DFT results

With r²SCAN, we obtain for CuCsH$_{2}$ (#166) an electron DOS effective mass of 0.91 m_0, a N$_{c}$ at 300 K of 2.2e+19 per cm³, a CB1–CB2 separation of 0.66 eV, a hole mass of 5.1 m_0, a m$_{h}$* (DOS) of 8.6 m_0 and an effective density of states in the valence band at 300 K of 6.4e+20 per cm³.
Experiment gives MnF3 (C2/c) a volume of 12.55 Å³/atom (diffraction). With r²SCAN+U, we obtain for MnF$_{3}$ (#83) a V/N of 14.7 Å^3/atom.
With r²SCAN, we obtain for AlAuNiZr (#186) a density of states at the Fermi level of 0.48 per eV per atom.
With r²SCAN+rVV10, we obtain for MnSr$_{2}$As$_{2}$ (#36) a manganese 3d occupation number per atom of 5.4, a normalized first moment of the occupied Mn 3d projected density of states about the VBM of -2.82 eV, an arsenic 4s occupation number per atom of 1.8, a normalized first moment of the occupied As 4s projected density of states about the VBM of -9.67 eV, an arsenic 4p occupation number per atom of 4.8 and a normalized first moment of the occupied As 4p projected density of states about the VBM of -1.50 eV.
Calculations on InMgAg$_{2}$S$_{4}$ (#82) with r²SCAN yield a formation energy of -0.64 eV/atom.
Calculations on Bi$_{2}$AgK$_{5}$ (#166) with r²SCAN+rVV10 yield a formation energy of -0.45 eV/atom.
With r²SCAN+rVV10, we obtain for Ni$_{11}$Ge$_{2}$Se$_{4}$ (#99) a density of states at the Fermi level of 0.45 per eV per atom.
With r²SCAN+rVV10, we obtain for Ta5Se2 (I4/mmm) a real relative permittivity (n² − k²) at 633 nm of 1.0 and an imaginary dielectric function ε$_{2}$(633 nm) of 19.